DFT results

HfTaTeSSe2 (No. 6), under biaxial strain of -1.2% in the (001) plane; r2SCAN+rVV10; density of states N(E) averaged over approximately E_F ± 0.4 eV: 0.410 states/eV per atom; total energy per atom referenced to zero strain: 3.279 meV atom⁻¹; mean in-plane stress σ_∥ (positive = tensile): -1.911 GPa
Pb3TaTi2O9 (P-3m1); HSE06 hybrid DFT; density of states N(E) averaged over approximately E_F ± 0.4 eV: 0.211 states/eV per atom
MgV2O4 (No. 63); DFT (PBEsol) (remark: not the ground state); density of states N(E) averaged over approximately E_F ± 0.4 eV: 0.608 states/eV per atom; spin polarization around the Fermi energy: 73.34 %; shear modulus (VRH average): 90.71 GPa; aggregate Young's modulus Y (VRH): 236.6 GPa; max. atomic spin moment m_s: 1.244 μB; ν_VRH: 0.304; vs expt.: MgV2O4 (tetragonally distorted spinel, I-4m2): ordered moment = 0.47 μB (for V, neutron diffraction)
Mo2Re2S5TeSe2 (No. 6); rVV10; density of states N(E) averaged over approximately E_F ± 0.4 eV: 0.471 states/eV per atom